With PET-MAD-S 1.6+D3(BJ) (machine-learned potential), we obtain for BaCdH2O2At2 (Cm) a volume of 24.8 Å³/atom.

With PBEsol, we obtain for HgSbOSe (C2) a volume of 21.1 Å³/atom.

Calculations on CaCuMgSi2 (I-4m2) with PBEsol yield a volume of 18.0 Å³/atom.

When B6O (R-3m) at ambient pressure is measured, the volume is 7.37 Å³/atom (diffraction). With PBEsol+D3(BJ), we obtain for boron suboxide (R-3m) (at 6 GPa) a volume of 7.0 Å³/atom.

With PBEsol+D3(BJ), we obtain for Cd2SnSiAs4 (I-4) a volume of 25.4 Å³/atom.

In the lab, unstrained Sc3InN (Pm-3m) shows a volume of 17.60 Å³/atom (diffraction). With HISS, we obtain for antiperovskite Sc3InN (Pm-3m) (-2.4% uniaxial strain along [110]) a volume of 17.3 Å³/atom.

With r2SCAN, we obtain for ScW5 (Cmmm) a volume of 16.4 Å³/atom.

Calculations on scandium(III) selenide (Pnma) (+4.5% biaxial strain in the (001) plane) with PBEsol yield a volume of 21.3 Å³/atom.

With SevenNet-l3i5 (machine-learned potential), we obtain for Ca6Ge2O (Fm-3m) a volume of 24.9 Å³/atom.

With PBEsol, we obtain for HfVCSi (Pmn21) a volume of 13.3 Å³/atom.

Calculations on Ta6NiPt3 (Amm2) with mBEEF yield a volume of 16.0 Å³/atom.

Calculations on Ga2AlBN4 (P-42m) with PBEsol+D3 yield a volume of 9.7 Å³/atom.

With PET-OMat-S (machine-learned potential), we obtain for MgNbPt2 (P4/mmm) a volume of 16.2 Å³/atom.

Experiment gives unstrained PbS (Fm-3m) a volume of 25.98 Å³/atom (200 K, diffraction). With PBEsol, we obtain for galena (lead(II) sulfide) (-2% biaxial strain in the (111) plane) a volume of 25.2 Å³/atom.

Calculations on In4GaP2Sb3 (R3m) with r2SCAN yield a volume of 30.0 Å³/atom.

With HSE06, we obtain for epsilon-NiIn a volume of 17.1 Å³/atom.

Calculations on Ba2HfOS3 (Immm) with MS-PBEl yield a volume of 24.5 Å³/atom.

Calculations on CsRbAu2Te2Se4 (C2) (+0.5% uniaxial strain along [100]) with PBEsol yield a volume of 31.1 Å³/atom.

With MACE-MPA-0 (machine-learned potential), we obtain for RbK3AuICl2 (Pm) a volume of 38.5 Å³/atom.

With Stillinger-Weber (force field), we obtain for Cd4SSeTe2 (R3m) (+0.5% biaxial strain in the (0001) plane) a volume of 30.1 Å³/atom.

With PET-OMat-S (machine-learned potential), we obtain for Mo2GaC MAX phase (P63/mmc) a volume of 13.4 Å³/atom.

With HSE06, we obtain for NbTiRuC (P-6m2) a volume of 13.0 Å³/atom.

With PBEsol, we obtain for Li3ScPd4 (Im-3m) a volume of 14.0 Å³/atom.

When GeF4 (I-43m) is measured, the volume is 16.50 Å³/atom (diffraction). Calculations on GeF4 (I-43m) with vdW-DF3-opt1 yield a volume of 15.1 Å³/atom.

Calculations on Cs2RbAlF6 (Fm-3m) with vdW-DF-cx yield a volume of 18.2 Å³/atom.

When Rb2ZrCl6 (Fm-3m) is measured, the volume is 29.29 Å³/atom (diffraction). Calculations on rubidium hexachlorozirconate (R-3) with rVV10 yield a volume of 28.4 Å³/atom.

With PBEsol, we obtain for Ti2CuGe (P4/mmm) (+0.5% biaxial strain in the (001) plane) a volume of 14.4 Å³/atom.

Calculations on Ba2HfZrO6 (Fm-3m) (-2% biaxial strain in the (001) plane) with HSE06 yield a volume of 14.1 Å³/atom.

Calculations on BeZnSe2 (R-3m) with r²SCAN+D3(BJ) yield a volume of 16.5 Å³/atom.

Calculations on Sc2TeS (R3m) with PET-MAD-S 1.6 (machine-learned potential) yield a volume of 21.2 Å³/atom.

With OFR2, we obtain for Sc2TiB6 (P6/mmm) a volume of 9.5 Å³/atom.

Calculations on AgTi4 (I4/mmm) with HISS yield a volume of 17.2 Å³/atom.